Calculated properties

compound  symmetry  expt.  functional  volume [Å³ per atom]
orthorhombic Zn₉Cu₂La₃  Immm, No. 71  -  r2SCAN  18.7
tetragonal PtNiFe₂N  P4/mmm, No. 123  -  r2SCAN  11.3
tetragonal IrRuBaAs₂  I4̄m2, No. 119  -  r2SCAN  21.6
monoclinic ScCe₂Rb₃Se₆  C2/m, No. 12  -  r2SCAN+rVV10  31.0
La5Au3  P63/mcm  -  r2SCAN  30.1
tetragonal PbPd₂Lu₂  P4/mbm, No. 127  volume 21.07 Å³/atom (diffraction)  r2SCAN  21.3
monoclinic Tm₂PrRb₃Te₆  C2/m, No. 12  -  r2SCAN+rVV10  37.0
K₂Co(SO₄)₂·6H₂O Tutton's salt  -  volume 10.63 Å³/atom (diffraction)  r2SCAN+U  10.5
tetragonal VTl₂KSe₄  I4̄2m, No. 121  -  r2SCAN+rVV10  29.1
HfAgAu4  C2/m  -  r2SCAN  18.0
tetragonal SnAlSe₂  I4/mcm, No. 140  -  r2SCAN+rVV10  26.1
monoclinic ZnNiLa  C2/m, No. 12  -  r2SCAN  20.4
monoclinic BiICl₄  C2/c, No. 15  -  r2SCAN+rVV10  32.9
Rb3CeP2S8  P21  -  r2SCAN+rVV10  26.8
triclinic C₁₄H₁₅F₆IrO  P1̄, No. 2  -  r2SCAN+rVV10  9.7
triclinic C₁₅H₉F₅N₂O₂SSe  P1̄, No. 2  -  r2SCAN+rVV10  10.8